Calculated properties

With PBEsol, we obtain for Co<sub>2</sub>NF (P-4m2, no. 115) (remark: without LO-TO splitting) a highest phonon wavenumber at q = 0 (without LO–TO splitting) of 919 cm⁻¹.

With PBE, we obtain for CdHgS2 (R3m) (+1.2% biaxial strain in the (0001) plane) an E(ε) − E(0) of 1.939 meV per atom and an average in-plane stress (tensile positive) of 1.083 GPa.

Calculations on CoAgAl2 (P4/mmm) with PBE yield a DOS near E<sub>F</sub> (about ±0.2 eV) of 0.308 states/eV per atom, a ⟨v<sub>F</sub>⟩ of 6.773 10⁵ m/s, a spin polarization P close to the Fermi level of 12.53 % and a largest on-site spin moment of 0.556 μ_B.

With PBE+D3(BJ), we obtain for sinoite (Si<sub>2</sub>N<sub>2</sub>O) an orientationally averaged electronic relative permittivity ε<sub>r</sub>,∞ of 3.358 and a direction-averaged n(0) of 1.832. As measured, it has a refractive index of 1.74 (at 589 nm, least principal value).